compound & space group & system & functional & calculated band gap [eV] & experimental value \\
\hline
rhombohedral SrZnO$_2$ & No. 166 & under biaxial strain of -1.2% in the (0001) plane & HLE17 & 3.15 & SrZnO2 (Pnma): band gap 3.95 eV (nanostructure, optical absorption edge) \\
tetragonal K$_2$Te & No. 129 & - & hybrid DFT (HSE06) & 2.57 & - \\
Sr2Cd2In6O12Te & Fmm2 & - & DFT (LDA) & 0.72 & - \\
rhombohedral La$_3$Au$_3$SbP$_2$H$_3$ & No. 146 & - & rMS-RPBEl & 0.23 & - \\
monoclinic SiSSe & No. 9 & constrained to the GeSSe lattice & HSE12s & 3.79 & - \\
triclinic CsSnTeS$_2$ & No. 1 & - & hybrid DFT (HSE06) & 1.99 & - \\
tetragonal CaLu$_2$SbN & No. 123 & constrained to the CaLa$_2$SbN lattice & HISS+SOC & 0.00 & - \\
rhombohedral CsYSe$_2$ & No. 166 & constrained to the CsLaSe$_2$ lattice & HSE03 & 2.78 & - \\
monoclinic InAu$_2$Sb & No. 6 & - & hybrid DFT (HSE06) & 0.00 & - \\
cubic La$_2$AuGe & No. 225 & - & mBEEF & 0.00 & - \\
KLiGeF6 & P312 & - & hybrid DFT (HSE06) & 8.86 & - \\
rhombohedral Mg$_2$IrCu$_3$ & No. 166 & - & WC & 0.00 & - \\
monoclinic PbHgS$_2$ & No. 12 & - & HISS+SOC & 0.65 & - \\
BaHCl & P4/nmm & - & hybrid DFT (HSE06) & 4.55 & - \\
tetragonal W$_2$IrRu & No. 139 & constrained to the W$_2$IrCo lattice & DFT (r2SCAN) & 0.00 & - \\
layered perovskite Sr$_2$Nb$_2$O$_7$ & No. 36 & - & DFT (r2SCAN) & 3.21 & band gap 3.9 eV (layered perovskite) \\